Calculated properties

According to SevenNet-l3i5 (machine-learned potential), LaFe2Si2 (space group I4/mmm) has a volume of 16 Å^3/atom.

According to DFT-PBE, kesterite Cu2ZnSnSe4 (space group I-4) (at 0.5 GPa) has a volume of 24 Å^3/atom. Measurements on Cu2ZnSnSe4 (I-42m) at ambient pressure find a volume of 22.93 Å³/atom (diffraction).

According to DFT (LDA), Mo3VS2Te6 (space group Pmm2) (biaxially strained by -1.5% in the (010) plane) has a volume of 22 Å^3/atom.

According to DFT-PBEsol, MgZrRuIn (space group P4mm) (+1.5% uniaxial strain along [110]) has a volume of 19 Å^3/atom.

According to MACE-MPA-0 (machine-learned potential), MgZn2O3 (space group R3) (+2.4% biaxial strain in the (0001) plane) has a volume of 13 Å^3/atom.

According to WC, wurtzite AlSb (space group P63mc) (-1% biaxial strain in the (11-20) plane) has a volume of 29 Å^3/atom. As measured, unstrained AlSb (F-43m) has a volume of 28.86 Å³/atom (diffraction).

At the PET-MAD-S 1.6 (machine-learned potential) level, MgCdTe2 (space group P3m1) (-3% uniaxial strain parallel to [11-20]) shows a volume of 34 Å^3/atom.

According to PET-OMAD-S (machine-learned potential), TiCr3Al2C2 (space group P3m1) (-2.4% uniaxial strain parallel to [11-20]) has a volume of 11 Å^3/atom.

According to MACE-MPA-0 (machine-learned potential), TaMoN2 (space group P63/mmc) (biaxially strained by -1.5% in the (10-10) plane) has a volume of 10 Å^3/atom.

At the DFT-PBEsol level, Zn3STe2 (space group P3m1) shows a volume of 25 Å^3/atom.

According to DFT-PBEsol, lithium iodide (LiI) (space group Fm-3m) (biaxially strained by -2% in the (001) plane) has a volume of 25 Å^3/atom. Experiment gives unstrained LiI (Fm-3m) a volume of 27.00 Å³/atom (diffraction).

According to DFT-PBEsol, ZrTi3Se8 (space group P-4m2) has a volume of 22 Å^3/atom.

According to DFT-PBEsol, V3MoO6 (space group R3) (biaxially strained by +1.6% in the (0001) plane) has a volume of 10 Å^3/atom.

At the DFT-PBE level, GaAlNSb (space group R3m) shows a volume of 20 Å^3/atom.

At the PW91 level, rocksalt potassium iodide shows a volume of 46 Å^3/atom. Experimentally, it has a volume of 44.09 Å³/atom (diffraction).

At the DFT-PBEsol level, ZnSnAsSb (space group R3m) (+2% uniaxial strain parallel to [1-100]) shows a volume of 28 Å^3/atom.

According to PET-OMat-S (machine-learned potential), Ca4GeBr4 (space group P-43m) has a volume of 36 Å^3/atom.

At the DFT-PBEsol level, cubic perovskite potassium manganese fluoride (ferromagnetic (110) planes stacked antiferromagnetically) shows a volume of 14 Å^3/atom. Experimentally, KMnF3 (Pm-3m) has a volume of 14.70 Å³/atom (298 K, diffraction).

According to SevenNet-0 (machine-learned potential), tetragonal PTO (+1.5% uniaxial strain parallel to [110]) has a volume of 14 Å^3/atom. Experiment gives unstrained PbTiO3 (P4mm) a volume of 12.63 Å³/atom (diffraction).

At the DFT-PBEsol level, Ba2PbSnO6 (space group P4/mmm) shows a volume of 15 Å^3/atom.

According to PBE+D3(BJ), TaNbW2S8 (space group Pmm2) (+3% biaxial strain in the (010) plane) has a volume of 19 Å^3/atom.

According to PET-OMat-S (machine-learned potential), calcium carbide (CaC2) (space group P-1) (input structure: variant 1 in space group P-1) has a volume of 16 Å^3/atom. When it is measured, the volume is 16.32 Å³/atom (diffraction).

According to PET-OMat-S (machine-learned potential), LiBiI4 (space group Imma) has a volume of 41 Å^3/atom.

According to DFT-PBEsol, CdZn4S4Se (space group R3m) (-1.2% uniaxial strain parallel to [11-20]) has a volume of 21 Å^3/atom.